DFT results

compound & space group & case & measured & functional & remark & result \\
\hline
Al4C2Si & R3m & - & - & PET-MAD-S 1.6 (machine-learned potential) & without LO-TO splitting & maximum zone-center phonon frequency (no LO-TO splitting) 827 cm⁻¹ \\
CoPdNi2Ge4 & Pm & uniaxial strain ε = -1.5% along [100] & - & PBE & - & density of states within about 0.2 eV of the Fermi energy 0.326 states/eV per atom \\
CaHgF4 & Cmmm & - & - & PBEsol & - & volume per atom 16.3 Å³/atom \\
As2Se3 & - & sheet & - & PBE & - & calculated energy gap 1.38 eV \\
HgGa2S4 & Aem2 & - & - & PBEsol & - & hole effective mass mh* harmonically averaged over directions 0.870 mₑ; energy relative to the I-4 ordering 23.75 meV atom⁻¹ \\
CSi5 & Imm2 & - & - & PBEsol & - & density 2.603 g/cm³; mean nearest-neighbor separation 2.058 Å; lattice parameter along the a axis 3.536 Å; b-axis lattice constant 10.81 Å; unit cell dimension c 5.089 Å; mean bond length between the C site and its 4 nearest neighbours 1.963 Å \\
In2CS & R3m & - & - & PBE & without LO-TO splitting & maximum zone-center phonon frequency (no LO-TO splitting) 508 cm⁻¹ \\
Zn3Ga2O6 & R3m & +3% [11-20]/[1-100] shear strain & - & PBE & - & mean nearest-neighbor separation 1.977 Å; minimum first-shell distance around Zn 1.991 Å; longest Zn bond length in the first coordination shell 2.000 Å \\
Si4N4SO & Cm & - & - & SevenNet-0+D3(BJ) (machine-learned potential) & - & softest optical mode frequency at q = 0 (negative if unstable) 117.4 cm⁻¹ \\
BiCl3 & - & sheet & - & HSE06 & - & calculated direct gap Eg,dir 4.319 eV \\
ZrGeSi4N8 & Pm & uniaxial strain ε = +2% along [001] & - & LDA & - & calculated direct gap Eg,dir 2.364 eV \\
TiO2 & Fd-3m & uniaxial strain ε = -1.6% along [001] & unstrained TiO2 (phase not stated): density = 4.23 g/cm³ (fully dense) & PBE & - & density 1.792 g/cm³; mean nearest-neighbor separation 1.818 Å; minimum first-shell distance around O 1.818 Å; longest O bond length in the first coordination shell 1.818 Å; mean transverse strain ε_trans 0.695 % \\
Fe3GaC & Pm-3m & no spin & - & PBE & - & lattice parameter along the a axis 3.736 Å; density 7.935 g/cm³; mean nearest-neighbor separation 2.023 Å \\
InGa3Al2P6 & R3 & - & - & GFN1-xTB (tight binding) & - & bulk modulus B 71 GPa \\
beta-tridymite SiO2 & P63/mmc & at 6 GPa & SiO2 (phase not stated) at ambient pressure: band gap = 9.0 eV (300 K) & r2SCAN & - & calculated energy gap 6.11 eV \\
Cr4GeO8 & C2/m & - & - & PBE+U & - & calculated k-mesh bandgap (can be wider than the actual bandgap, values under 0.1 eV given as 0) 0.33 eV \\
ordered Sn0.125Si0.375Ge0.5 & P3m1 & - & - & SevenNet-0 (machine-learned potential) & - & E_form 0.04 eV atom⁻¹ \\
SbBN2 & C2/m & constrained to the AlBN2 lattice & - & rev-vdW-DF2 & - & mean nearest-neighbor separation 1.616 Å; mean bond length between the Sb site and its 3 nearest neighbours 2.048 Å \\
ordered Cd0.5Zn0.5HF & Cmmm & - & - & optB88-vdW & - & volume per atom 12.2 Å³/atom \\
MgCdNiF6 & P-31c & - & - & PBE+U & - & lattice parameter along the a axis 5.261 Å; unit cell dimension c 9.648 Å \\
Be & P6_3/mmc & -0.8% (0001) biaxial strain & unstrained Be (P63/mmc): volume = 8.11 Å³/atom (diffraction) & PBEsol & - & volume per atom 7.7 Å³/atom \\
MgSn3O4 & P4mm & - & - & rev-vdW-DF2 & - & hole effective mass mh* harmonically averaged over directions 1.026 mₑ \\
CoTeO3 & Pnma & - & - & PBE+U & - & lattice parameter along the a axis 6.057 Å; b-axis lattice constant 7.570 Å; unit cell dimension c 5.389 Å \\
Ni4Pt2Si3 & Amm2 & uniaxial strain ε = -0.5% along [010] & - & PBE & - & volume per atom 12.8 Å³/atom \\
Nb3ZrC2 & Cm & - & - & PBEsol & - & density of states within about 0.2 eV of the Fermi energy 0.686 states/eV per atom \\
Mn3CoCu2Al6 & P4/mmm & at 20 gigapascals & - & PBEsol & - & ΔV/V0 -10.40 % \\
HfZr2WC4 & Cm & uniaxial strain ε = -0.5% along [001] & - & PBEsol & - & volume per atom 11.8 Å³/atom \\
ordered Hf0.5Zr0.5SnS4 & Pm & ε_biax = +2% in the (001) plane, all other strains zero & - & HSE06+D3(BJ)-ATM & - & calculated direct gap Eg,dir 1.972 eV \\
rhombohedral KNbO3 & - & - & KNbO3 (P4mm): volume = 12.98 Å³/atom (diffraction) & RPBE & - & volume per atom 14.1 Å³/atom \\
wurtzite AlSb & P6_3mc & +1.5% (0001) biaxial strain & unstrained AlSb (F-43m): density = 4.26 g/cm³ (300 K) & LDA & - & lattice parameter along the a axis 4.386 Å; unit cell dimension c 7.065 Å; density 4.197 g/cm³; mean nearest-neighbor separation 2.666 Å; minimum first-shell distance around Sb 2.666 Å; longest Sb bond length in the first coordination shell 2.676 Å \\
Sr2AlNbO6 & P4/mmm & - & - & rSCAN & - & calculated energy gap 0.70 eV \\
NbW2Re & P4mm & - & - & PET-OMat-S (machine-learned potential) & - & single-crystal elastic constant C44 120.8 GPa; Poisson's ratio (Hill) 0.298; longitudinal sound velocity vl (polycrystalline) 5.221 km s⁻¹; transverse elastic wave velocity in the polycrystal 2.801 km s⁻¹; θD from the mean sound velocity 366.8 K \\